DFT results

We ran r²SCAN on Hg at the Al position (HgAl) (next to 9 Al and 3 Mo) in rhombohedral Al$_5$Mo (R$\bar{3}$c) (substitution level 1/40) and found that its density of states within about 0.4 eV of the Fermi energy is 0.220 states/eV per atom.
We ran GGA-PBEsol on hexagonal Ni$_{12}$Sc$_2$P$_7$ (P$\bar{6}$) and found that its density of states within about 0.4 eV of the Fermi energy is 0.527 states/eV per atom.
When neutral antisite Sc on the Y sublattice (ScY) in tetragonal AlInScY (P4mm) (32-atom host supercell) is calculated with r²SCAN, the density of states within about 0.4 eV of the Fermi energy is 0.577 states/eV per atom.
In experiments on VMoO5 (P4/n), the ordered moment is 0.41 μB (for V, 2 K, neutron powder diffraction). We ran r²SCAN on tetragonal VMoO$_5$ (vanadyl molybdate) (P4/n) and found that its density of states within about 0.4 eV of the Fermi energy is 0.032 states/eV per atom, its spin polarization ratio near the Fermi energy is 55.42 % and its highest spin moment of any atom is 0.720 Bohr magnetons.
We ran HSE on neutral antisite Zn on the Ag sublattice (ZnAg) in monoclinic Zn$_5$Ag$_2$Ir (C2/m) (32-atom host supercell) and found that its density of states within about 0.4 eV of the Fermi energy is 0.232 states/eV per atom.
We ran HSEsol on RhPtAg (P4/nmm) and found that its density of states within about 0.4 eV of the Fermi energy is 0.562 states/eV per atom.
We ran r²SCAN on neutral antisite Zr on the Ta sublattice (ZrTa) in tetragonal Nb$_2$TaZr (P4/mmm) (32-atom host supercell) and found that its density of states within about 0.4 eV of the Fermi energy is 1.399 states/eV per atom.
When Ti substituting for Zr in ScHfZr2N (P2/m) (1 in 12) is calculated with r²SCAN, the density of states within about 0.4 eV of the Fermi energy is 0.853 states/eV per atom.
When Mg at the Nb position (MgNb) in Heusler AlRu$_2$Nb (substitution level 1/8) is calculated with GGA-PBEsol, the density of states within about 0.4 eV of the Fermi energy is 0.432 states/eV per atom.
When Cl at the P position (ClP) in tetragonal Pd$_2$CoFeP$_2$ (P$\bar{4}$m2) (substitution level 1/8) is calculated with GGA-PBEsol, the density of states within about 0.4 eV of the Fermi energy is 0.497 states/eV per atom.
When trigonal V$_2$Nb$_3$C$_2$N$_3$ (P3m1) is calculated with r²SCAN, the density of states within about 0.4 eV of the Fermi energy is 0.505 states/eV per atom.
We ran r²SCAN on Ga substituting for Sn in Ca4SnP (P4/mmm) (1 in 4) and found that its density of states within about 0.4 eV of the Fermi energy is 0.344 states/eV per atom.
Experiment gives Fe3Al (Fm-3m) an ordered moment of 1.46 μB (for Fe, Fe II site, average). We ran SCAN+rVV10 on D03 triiron aluminide and found that its density of states within about 0.4 eV of the Fermi energy is 0.802 states/eV per atom, its spin polarization ratio near the Fermi energy is -55.30 % and its highest spin moment of any atom is 2.578 Bohr magnetons.
We ran vdW-DF on In at the Ga position (InGa) in orthorhombic GaRhY (Pnma) (substitution level 1/8) and found that its density of states within about 0.4 eV of the Fermi energy is 0.591 states/eV per atom.
We ran r2SCAN+rVV10 on Pb at the Fe position (PbFe) in orthorhombic FeCrCoO$_4$ (Imma) (substitution level 1/4) (remark: not the ground state) and found that its density of states within about 0.4 eV of the Fermi energy is 0.220 states/eV per atom, its spin polarization ratio near the Fermi energy is -31.91 %, its net spin magnetisation per cell is 38.11 Bohr magnetons and its highest spin moment of any atom is 3.868 Bohr magnetons.
When neutral antisite Rh on the Zr sublattice (RhZr) in cubic RhMoZrHf (F$\bar{4}$3m) (32-atom host supercell) is calculated with r2SCAN+SOC, the density of states within about 0.4 eV of the Fermi energy is 0.683 states/eV per atom.